Simulation summary

According to r2SCAN+rVV10, hexagonal potassium antimonide has a formation enthalpy of -0.55 eV atom⁻¹. In the lab, it shows a formation enthalpy of -180 kJ/mol, or -0.47 eV/atom (298 K, thermochemical tables).

At the r²SCAN level, C3 Ca3 S1 (space group Cm) shows a formation enthalpy of -0.82 eV atom⁻¹.

According to r²SCAN, Be3 Pt1 Sc3 Si2 (space group P-62m) has a formation enthalpy of -0.74 eV atom⁻¹.

According to HSE06+D3, AgSbTe2 (silver antimony telluride) (space group R-3m) has a formation enthalpy of -0.12 eV atom⁻¹. When AgSbTe2 (Fm-3m) is measured, the formation enthalpy is -44.5 kJ/mol (298 K, EMF).

At the r2SCAN+rVV10 level, Be1 Te2 Zn1 (space group P-4m2) shows a formation enthalpy of -0.48 eV atom⁻¹.

At the r2SCAN+rVV10 level, F6 Li3 Lu1 (space group C2) shows a formation enthalpy of -3.60 eV atom⁻¹.

According to GGA-PBEsol, K2S3 (space group Cmc21) has a formation enthalpy of -0.83 eV atom⁻¹. Experimentally, it has a formation enthalpy of -474 kJ/mol, or -0.983 eV/atom (orthorhombic).

At the r2SCAN+rVV10 level, Cs2HgI4 (cesium tetraiodomercurate) (space group P2_1/m) shows a formation enthalpy of -1.20 eV atom⁻¹.

According to r2SCAN+rVV10, Ba1 Cd1 Ge1 (space group P-6m2) has a formation enthalpy of -0.56 eV atom⁻¹.

At the r²SCAN level, Ag2 Nb1 O6 Ta1 (space group P2_1) shows a formation enthalpy of -2.15 eV atom⁻¹.

According to rev-vdW-DF2, B1 Cl3 F4 Sn2 (space group P31m) has a formation enthalpy of -2.04 eV atom⁻¹.

According to r2SCAN+rVV10, Cs2ScGaBr6 (space group Fm-3m) has a formation enthalpy of -1.76 eV atom⁻¹.

According to r2SCAN+rVV10, Cu2 I3 Tl1 (space group Cmcm) has a formation enthalpy of -0.35 eV atom⁻¹.

According to r²SCAN, Ag1 Bi2 K1 S4 (space group C2/m) has a formation enthalpy of -0.61 eV atom⁻¹.

At the GGA-PBEsol level, Rb2ZnSnS4 (space group I-4) shows a formation enthalpy of -0.89 eV atom⁻¹.

According to r²SCAN, O7 P1 V1 Zr1 (space group R-3) has a formation enthalpy of -2.87 eV atom⁻¹.

According to r2SCAN+rVV10, Cl2 F2 Pb1 Sn1 (space group Pmn2_1) has a formation enthalpy of -1.96 eV atom⁻¹.

According to r2SCAN+rVV10, NaInSnTe4 (space group I-4) has a formation enthalpy of -0.46 eV atom⁻¹.

According to r²SCAN, Au3 Cd1 (space group I4/mmm) has a formation enthalpy of -0.16 eV atom⁻¹.

According to r²SCAN, CeRuSi3 (space group I4mm) has a formation enthalpy of -0.73 eV atom⁻¹.

At the r2SCAN+rVV10 level, Cl1 O3 Sc1 Sr2 (space group P4/nmm) shows a formation enthalpy of -3.40 eV atom⁻¹.

According to r2SCAN+rVV10, As1 Na1 Te2 (space group P2_1) has a formation enthalpy of -0.41 eV atom⁻¹.

At the r²SCAN level, Al1 K1 Si1 (space group Cmcm) shows a formation enthalpy of -0.13 eV atom⁻¹.

According to r²SCAN, NbAs2 (space group C2/m) has a formation enthalpy of -0.61 eV atom⁻¹.

According to r²SCAN, CaAg6P (space group Cmcm) has a formation enthalpy of -0.28 eV atom⁻¹.

At the r2SCAN+rVV10 level, K2Ti4O9 (space group C2/m) shows a formation enthalpy of -3.16 eV atom⁻¹.

According to r²SCAN, Al2 Cu1 Sb1 Te2 (space group I-4m2) has a formation enthalpy of -0.36 eV atom⁻¹.

According to r2SCAN+rVV10, Rb1 Sb2 Zn2 (space group I4/mmm) has a formation enthalpy of -0.33 eV atom⁻¹.

At the GGA-PBEsol level, C3 S1 Zr4 (space group R-3m) shows a formation enthalpy of -1.16 eV atom⁻¹.

According to r²SCAN, Li1 Na2 Sb1 (space group P6_3/mmc) has a formation enthalpy of -0.64 eV atom⁻¹.

At the r²SCAN level, C4 Cs1 O4 Tl1 (space group Cm) shows a formation enthalpy of -0.88 eV atom⁻¹.

At the r²SCAN level, Na3NbO4 (sodium orthoniobate) (space group I-42m) shows a formation enthalpy of -2.37 eV atom⁻¹.